- aluminum arsenide (AlAs) (space group Pa-3, #205): PBE+D3(BJ) theoretical energy band gap 0.4 eV [expt.: AlAs (cubic, F-43m): band gap 2.16 eV (indirect)]
- ReVS₄, nanosheet, uniaxially strained by +4.5% along a shortest lattice vector, transverse dimensions unchanged: GGA-PBE theoretical energy band gap 0.7 eV
- ReMo₂S₆ (space group P3m1, #156), under 1 GPa pressure: PBE+D3(BJ) theoretical energy band gap 0.0 eV
- Zn₃Cd₃STe₅ (space group P3m1, #156), keeping the Hg₃Zn₃STe₅ lattice: HSE theoretical energy band gap 1.3 eV
- HfV2O6 (space group C222), -2% biaxial strain in the (100) plane: GGA-PBE theoretical energy band gap 0.0 eV
- Cu₃Ru (space group P4/mmm, #123): LAK theoretical energy band gap 0.0 eV
- ordered Sc₀.₅Al₀.₅N (space group P3m1, #156): HSEsol theoretical energy band gap 4.5 eV
- wurtzite indium arsenide, under 1 GPa pressure: HSE theoretical energy band gap 0.3 eV [expt.: InAs (wurtzite, P63mc): band gap 0.48 eV (nanostructure, 10 K, polarized photocurrent spectroscopy)]
- MgZn3O4 (space group Amm2), -2.4% uniaxial strain along [010]: HSE06@PBE theoretical energy band gap 3.0 eV [expt.: Mg0.25Zn0.75O (alloy, wurtzite, P63mc): band gap 3.8 eV (film, 300 K, optical absorption)]
- ordered Ge₀.₅Si₀.₅C (space group P3m1, #156), keeping the SnSiC₂ lattice: GGA-PBEsol theoretical energy band gap 1.6 eV
- Pb2ZrTiO6 (space group P4mm): GGA-PBEsol theoretical energy band gap 1.7 eV
- HfMoN2 (space group P-6m2): TPSS theoretical energy band gap 0.0 eV
- rosiaite-type calcium metaantimonate: HSE06@PBE theoretical energy band gap 4.6 eV [expt.: band gap 3.6 eV (layered structure)]
- LaSrCuTeO₆ (space group F-43m, #216): HSE theoretical energy band gap 0.0 eV
- LiCdH2 (space group P4/mmm), at 2.5 GPa: r2SCAN+D3(BJ) theoretical energy band gap 0.0 eV
- Al₂InP₃ (space group P3m1, #156): HSE theoretical energy band gap 2.0 eV
- RbCuMnN2 (space group P-4m2), at 6 GPa: GGA-PBEsol theoretical energy band gap 0.0 eV
- Pb₈S₂Se₅Te (space group Pm, #6): DFT-LDA (remark: doubtful: the gap is so narrow that the bands may be crossed or inverted) theoretical energy band gap 0.1 eV
- W2MoSi4Ge2 (space group C2), -3.6% biaxial strain in the (001) plane: GGA-PBEsol (remark: doubtful: the gap is so narrow that the bands may be crossed or inverted) theoretical energy band gap 0.1 eV
- ZnHgNCl (space group P3m1, #156): PBE+D3(BJ) theoretical energy band gap 0.0 eV
- cubic rubidium hexafluorosilicate, +1% strain along [001], no Poisson relaxation: r²SCAN theoretical energy band gap 8.2 eV
- Al₂BiLaO₆ (space group R32, #155): GGA-PBEsol theoretical energy band gap 2.7 eV
- BCT-zinc oxide: HSE06@PBE theoretical energy band gap 2.6 eV [expt.: ZnO (wurtzite, P63mc): band gap 3.2 eV]
- scandium oxide (Sc₂O₃) (space group R3m, #160), +1% uniaxial strain parallel to [1-100]: GGA-PBE theoretical energy band gap 3.0 eV [expt.: unstrained Sc2O3 (bixbyite, Ia-3): band gap 6.3 eV]